Simulation summary

With TM, we obtain for a (001)-oriented Y2SrF8 surface in C2 (10.3 Å film) an ionization potential (IP) of 8.17 eV. Calculations on a neutral interstitial C atom (C_i) in PdRh2Si2 in P4/mbm (30-atom cell) with r²SCAN yield a density of states within about 0.4 eV of the Fermi energy of 0.305 states/eV per atom. Calculations on a (010)-oriented Zn2BaSb2 surface in Pnma (4.5 Å film) with HSE yield a computed Eg^dir of 1.495 eV. Calculations on In5Rb6GeAs6 in P1 (far pair) with r²SCAN yield a shortest Ge–Ge distance of 4.663 Å. With HISS, we obtain for a (100)-oriented ordered Cd0.5Zn0.5O surface in Pna2_1 (14.7 Å film) (remark: doubtful: it includes the strain energy of another functional's geometry) a surface formation energy of 0.92 J/m2. With r²SCAN, we obtain for a neutral Al vacancy (V_Al) (site 2 of 2) in dhcp aluminium (36-atom cell) (remark: doubtful) a density of states within about 0.4 eV of the Fermi energy of 0.350 states/eV per atom. Calculations on a sheet of YHBrI in R3m (3 layers) with HSEsol yield a computed Eg^dir of 3.944 eV. With sX-LDA, we obtain for pyrite-type magnesium dioxide a computed largest spacing between adjacent energy levels near the Fermi level of 6.545 eV and a computed HOMO-LUMO energy gap ΔEHL of 6.545 eV. Experiment gives MgO2 (Pa-3) an optical gap of 4.41 eV (nanostructure, UV-Vis absorption). With HSE, we obtain for S-site Bi (Bi_S) (site 2 of 3) in silver orthothiophosphate in Pmn2_1 (1 in 16) an energy of substitution of 2.36 eV. Calculations on InVSe2 in P-6m2 with r²SCAN yield a lattice parameter a of 3.336 Å and a unit-cell edge length c of 9.032 Å. With r²SCAN, we obtain for O-site H (H_O) (site 1 of 9) in breyite (monocalcium silicate) (1 in 36) a computed largest spacing between adjacent energy levels near the Fermi level of 5.486 eV and a computed HOMO-LUMO energy gap ΔEHL of 0.000 eV. Calculations on Se substituting for S (2-fold site) in In2S3 in I41md (1 in 18) with AK13 yield a computed largest spacing between adjacent energy levels near the Fermi level of 3.124 eV and a computed HOMO-LUMO energy gap ΔEHL of 3.124 eV. In experiments on undoped In2S3 (I41/amd), the band gap is 2.12 eV (powder, optical characterisation).